Simulation summary

When B2 ruthenium aluminide [Pm-3m] (biaxial ε_∥ = +1.5%, (111) plane) is calculated with DFT (PBEsol), the cell volume per atom is 13 Å^3/atom. Measurements on unstrained RuAl (Pm-3m) find a volume of 13.39 Å³/atom (diffraction).